Formula; Symmetry; Functional; Cell volume per atom [Å3/atom]; lab value
palladium cobalt oxide delafossite; -; r2SCAN0; 10.0; -
Sr4V2O4(Se2O5)(SeO3)4; Fdd2; DFT (LDA); 13.7; volume 14.90 Å³/atom (296 K, diffraction)
CuAs2O4; P42/mbc; PBE+D3; 15.2; volume 14.65 Å³/atom (diffraction)
FeB-type YPt; Pnma; hybrid DFT (HSE06); 22.1; -
tetragonal CsAuBr3 perovskite; -; vdW-DF3-opt2; 33.2; -
PrScO3 (praseodymium scandium oxide); Pnma; AM05; 12.9; volume 13.01 Å³/atom (298 K, diffraction)
Cs2SO4 (cesium sulphate); Pnma; MACE-MPA-0 (a learned potential that was trained on PBE), at its own relaxed structure and not DFT's; 21.7; volume 20.00 Å³/atom (diffraction)
MAX-phase Ti2GeC; -; DFT (PBEsol); 13.0; -